Simulation summary

formula  symmetry  case  theory  remark  result  expt.
Al2 Ca1 Ge2  P-3m1, trigonal  at the lattice parameters of YAl2Ge2  HSE  -  calculated band-gap energy 0.00 eV  -
Cl1 N2 Sr2  C2/c, monoclinic  at the lattice parameters of Ba2N2Cl  PET-OMAD-S (machine-learned potential)  without LO-TO splitting  highest phonon wavenumber at q = 0 (without LO–TO splitting) 1222 cm-1  -
Al2 As2 Ga1 In1 Sb2  Pm, monoclinic  (010) biaxial strain, ε = -1.5%  r²SCAN  -  strain energy Es 4.839 meV/atom; average of the two in-plane principal stresses (tension taken as positive) -1.901 GPa  -
ferroelectric sodium nitrite  -  -  r2SCAN+D3(BJ)  -  heat of formation -0.97 eV atom⁻¹  formation enthalpy -85.9 kcal/mol (298 K)
Hg2 S1 Te1  P-4m2, tetragonal  (001) biaxial strain, ε = +2%  r²SCAN  -  calculated band-gap energy 0.00 eV  -
Al4 Cu1 Ni5  P4/mmm, tetragonal  -  N12  -  atomic volume 11.4 A^3/atom  -
CdS (cadmium(II) sulfide)  R3m, rhombohedral  -  mBJ  -  calculated band-gap energy 2.66 eV  CdS (hexagonal (wurtzite), P63mc): band gap 2.44 eV (powder, UV-Vis diffuse reflectance)
Ti3RuRh2  P4/mmm  -  DFT-LDA  -  density of states within about 0.4 eV of the Fermi energy 1.146 states/eV per atom  -
Ca1 Cu2 S4 Si1  I-42m, tetragonal  -  DFT-LDA  -  lowest ω_opt(Γ) (< 0 if imaginary) 53.60 cm-1  -
Ca1 P1 Pt3  P4mm, tetragonal  -  HSE  -  density of states within about 0.2 eV of the Fermi energy 0.386 states/eV per atom; Voigt–Reuss–Hill shear modulus 61.40 GPa; aggregate Young's modulus Y (VRH) 162.4 GPa; elastic stiffness constant C11 205.7 GPa; elastic stiffness constant C12 101.7 GPa; elastic stiffness constant C13 127.8 GPa  -
Cd1 Pb3 Se2 Te2  R3m, rhombohedral  -  HSE  -  lowest ω_opt(Γ) (< 0 if imaginary) 27.83 cm-1  -
Ga1 Pt1 Zn2  P4/mmm, tetragonal  -  r²SCAN  doubtful  average Fermi velocity 10.14 10⁵ m/s  -
W5Mo3  Pm  -  HSEsol  -  density of states within about 0.2 eV of the Fermi energy 0.307 states/eV per atom  -
Ca2 I1 Sb1  R-3m, rhombohedral  at the lattice parameters of Pb2SbI  r²SCAN  -  average nearest-neighbour interatomic distance 3.222 Å; average distance from the Ca site to its 6 nearest neighbors 3.332 Å  -
Cu1 Na2 P1 S4  I-4, tetragonal  -  HSE  -  calculated band-gap energy 3.40 eV  -
Al1 C1 Nb2  R-3m, rhombohedral  (0001) biaxial strain, ε = +3%  rMS-RPBEl  -  density of states within about 0.2 eV of the Fermi energy 0.496 states/eV per atom; average Fermi velocity 4.497 10⁵ m/s  -
MgPd2Cu  Fm-3m  -  MVS  -  density of states within about 0.2 eV of the Fermi energy 0.169 states/eV per atom; average Fermi velocity 10.29 10⁵ m/s  -
K1 Mg1 O2 Rb1  I4mm, tetragonal  -  GGA-PBEsol  without LO-TO splitting  highest phonon wavenumber at q = 0 (without LO–TO splitting) 792 cm-1  -
rock-salt calcium monotelluride  Fm-3m, cubic  (110) biaxial strain, ε = +3%  MACE-MPA-0+D3(BJ) (machine-learned potential)  -  strain energy Es 13.94 meV/atom; average of the two in-plane principal stresses (tension taken as positive) 2.260 GPa  -
Cd1 Hg2 Te5 Zn2  R3m, rhombohedral  at the lattice parameters of MgHg2Zn2Te5  r²SCAN  -  calculated minimum vertical band gap 0.489 eV  -
H6 Mn1 Pt1  R-3, rhombohedral  -  LDA+U  -  directional harmonic mean hole mass ⟨1/mh*⟩⁻¹ 0.453 m₀; maximum local spin moment 4.490 μ_B  -
Ag2 Ba2 S4 Sc2 Se1 Te1  Amm2, orthorhombic  -  vdW-DF  doubtful: it includes the strain energy of another functional's geometry  BaScAgS2Se–BaScAgS2Te mixing energy (Cmcm endmembers as reference) 5.830 meV/atom  -
Mg2Si  Fm-3m  -  DFT-LDA  -  atomic volume 20.4 A^3/atom  volume 21.34 Å³/atom (diffraction)
wolframite-type scandium orthotantalate  -  uniaxial [100] strain of -2%  PET-OMat-S+D3(BJ) (machine-learned potential)  -  strain energy Es 2.193 meV/atom; uniaxial stress σ (positive in tension) -2.934 GPa  -